{"formula": "BiSb3Nb4O16", "sg": "P1", "xc": "HSE06", "remark": "doubtful: it includes the strain energy of another functional's geometry", "energy of mixing from BiNbO4 and SbNbO4 in the P-1 structure [meV/atom]": -2.514}
{"formula": "Ti2TaSn", "sg": "P4/mmm, #123", "xc": "r2SCAN", "calculated band gap [eV]": 0.0}
{"formula": "Ag3Sb", "sg": "Pmmn, #59", "xc": "r2SCAN+SOC", "volume [Å³ per atom]": 19, "lab value": "volume 19.03 Å³/atom (diffraction)"}
{"formula": "ScVO4", "sg": "Cmcm, #63", "xc": "PET-MAD-S 1.6+D3(BJ) (machine-learned potential)", "remark": "without LO-TO splitting", "highest zone-center phonon frequency [cm⁻¹]": 917, "lab value": "ScVO4 (I41/a): highest zone-centre phonon 826.1 cm⁻¹ (powder, Raman)"}